First-principles data

According to PBE, TiWAl6 in P4/mmm (-2.4% biaxial strain in the (001) plane, other dimensions held) (remark: without LO-TO splitting) has an ω_max(Γ) of 402 1/cm. At the PBEsol level, BaZnFeH6 (barium zinc iron hydride) in F-43m, cubic (remark: without LO-TO splitting) shows an ω_max(Γ) of 1721 1/cm. According to MACE-MPA-0 (machine-learned potential), intermetallic MoCo2 in Fd-3m, cubic (remark: without LO-TO splitting) has an ω_max(Γ) of 290 1/cm. At the LDA level, cadmium indium telluride in I-4, tetragonal (fixed CdGa2Te4 cell) (remark: without LO-TO splitting) shows an ω_max(Γ) of 197 1/cm. When unstrained CdIn2Te4 (I-42m) is measured, the highest zone-centre phonon is 169 cm⁻¹ (infrared reflectivity). At the r2SCAN level, tetragonal perovskite barium titanium oxide ([100] axis strained uniaxially by -1%) (remark: without LO-TO splitting) shows an ω_max(Γ) of 560 1/cm. Measurements on unstrained BaTiO3 (P4mm) find a highest zone-centre phonon of 519 cm⁻¹ (polycrystal, Raman). At the PBE level, HfO2 in P42/nmc (+1% uniaxial strain along [001], other dimensions held) (remark: without LO-TO splitting) shows an ω_max(Γ) of 658 1/cm. Experimentally, unstrained HfO2 (P21/c) has a highest zone-centre phonon of 773 cm⁻¹ (Raman scattering). At the SevenNet-l3i5 (machine-learned potential) level, Cs2RbBr3 in I4/mmm (remark: without LO-TO splitting) shows an ω_max(Γ) of 77 1/cm. According to SevenNet-0 (machine-learned potential), hexagonal close-packed niobium metal (remark: without LO-TO splitting) has an ω_max(Γ) of 170 1/cm.